Q: What does HSE give for trigonal HgAs2O6 (P-31m)?
A: The theoretical band gap is 2.6 eV.

Q: What does r²SCAN give for stannite CdCu2GeSe4 (I-42m)?
A: The theoretical band gap is 0.2 eV.
Experiment gives it a band gap of 1.14 eV (powder, external quantum efficiency edge).

Q: What does r2SCAN+rVV10 give for Cu15Te8 (P3m1)?
A: The theoretical band gap is 0.0 eV.

Q: What does HSEsol give for monoclinic SnCd7Cu16Si8Se24S8 (Cm)?
A: The theoretical band gap is 1.6 eV.

Task: estimate the HSE result for triclinic VAl7Si8O28 (P1).
Answer: theoretical band gap 3.7 eV

Q: What does HSE give for tetragonal Cd2HgMgTe4 (I-42m)?
A: The theoretical band gap is 1.6 eV.

Task: estimate the r²SCAN result for Ba2Sn3O8 (C2/m).
Answer: theoretical band gap 2.8 eV

Task: estimate the r2SCAN+rVV10 result for rhombohedral ZnLiAsO4 (R3).
Answer: theoretical band gap 3.8 eV